Simulation summary

WRuO4, (100) film, about 10 Å thick ({110} on the underlying tetragonal axes), with S for the outermost O
functional: DFT-PBE
calculated electronic band gap: 0.00 eV

SnSiO4 (Cmmm, orthorhombic)
functional: HSE06@PBE
calculated electronic band gap: 3.68 eV

SnGeSe2 (R3m), (11-20) surface, 8.2 Å film
functional: HSE06@PBE
calculated electronic band gap: 1.35 eV

LiNbO3-type LiTaO3
functional: DFT-PBEsol
calculated electronic band gap: 3.73 eV
experiment: band gap 4.53 eV (powder, diffuse reflectance)

Sr, (311) film, about 8 Å thick, with Pb for the outermost Sr
functional: DFT-HSE06
remark: doubtful: the step to a band edge, which was taken from another method's bands, may not hold here
calculated electronic band gap: 0.00 eV

KLaTiO4 (P4/nmm, tetragonal), (100) facet, 5.7 Å film
functional: DFT-HSE06
calculated electronic band gap: 3.85 eV
experiment: bulk KLaTiO4 (P4/nmm): band gap 4.09 eV (powder)

ZrBr4 (P2/c, monoclinic)
functional: HSE06@PBE
calculated electronic band gap: 4.13 eV

InAl2P2As (P3m1, trigonal), (11-20) facet, 8.0 Å film
functional: PBE0@PBE
calculated electronic band gap: 2.65 eV

GaAlAs2 (P3m1, trigonal)
functional: HSE06@PBE
calculated electronic band gap: 1.42 eV

GaAlNP (P3m1, trigonal), (11-20) facet, 5.2 Å film
functional: DFT (LDA)
calculated electronic band gap: 1.07 eV

rutile SnO2, (001) facet, 8.0 Å film
functional: PBE0@PBE
calculated electronic band gap: 2.88 eV
experiment: bulk SnO2 (rutile, P42/mnm): band gap 3.8 eV (powder, UV-vis-NIR diffuse reflectance)

zinc blende ZnS
functional: AM05
calculated electronic band gap: 2.35 eV
experiment: band gap 3.8 eV (zincblende, direct)

Sb4Se3Te3 (C2/m)
functional: r2SCAN+D4
calculated electronic band gap: 0.00 eV
experiment: Sb2Se1.5Te1.5 (alloy): optical gap 0.09 eV (optical properties)

ZnGeN2 (R3m, rhombohedral), (11-20) facet, 8.1 Å film
functional: DFT-HSE06
calculated electronic band gap: 1.26 eV
experiment: bulk ZnGeN2 (beta-NaFeO2-type orthorhombic, Pna21): band gap 3.4 eV (powder, UV-vis diffuse reflectance)

Fe6AlAsN2 (I-42m), (100) surface, 7.8 Å film
functional: DFT-PBEsol
calculated electronic band gap: 0.00 eV

rock-salt ZrN (Fm-3m), (001) surface, 6.8 Å film
functional: optB88-vdW
calculated electronic band gap: 0.00 eV
experiment: bulk ZrN (Fm-3m): band gap 0 eV (a metal, no gap)